We ran DFT (r2SCAN) on Hg2PuO5 (C2/c) and found that its volume is 15.7 Å³/atom.
We ran DFT (r2SCAN) on HfNb2Al (P4/mmm, no. 123) and found that its volume is 18.4 Å³/atom.
When CsFe2PdBr8 (P1, no. 1) is calculated with r2SCAN+U+rVV10, the volume is 31.9 Å³/atom.
When Li8CoN3 (C2/m, no. 12) is calculated with DFT (r2SCAN), the volume is 10.7 Å³/atom.
When Cs3Pb2F7 (I4/mmm, no. 139) is calculated with DFT (r2SCAN), the volume is 23.8 Å³/atom.
When NaHAt (P-1, no. 2) is calculated with r2SCAN+rVV10, the volume is 29.6 Å³/atom.
When V32N3 (P2/m) is calculated with DFT (r2SCAN), the volume is 12.6 Å³/atom.
We ran DFT (r2SCAN) on Ba4Cu11Te8S2 (Pm, no. 6) and found that its volume is 23.7 Å³/atom.
We ran DFT (r2SCAN) on MoIrP (Pnma, no. 62) and found that its volume is 13.8 Å³/atom.
When Sc2Rh5Sn (Pbam, no. 55) is calculated with DFT (r2SCAN), the volume is 15.6 Å³/atom.
When Li2RhIn (F-43m) is calculated with DFT (r2SCAN), the volume is 15.4 Å³/atom.
When La4O4Se3 (Amm2, no. 38) is calculated with DFT (r2SCAN), the volume is 21.2 Å³/atom. Experiment gives it a volume of 21.19 Å³/atom (diffraction).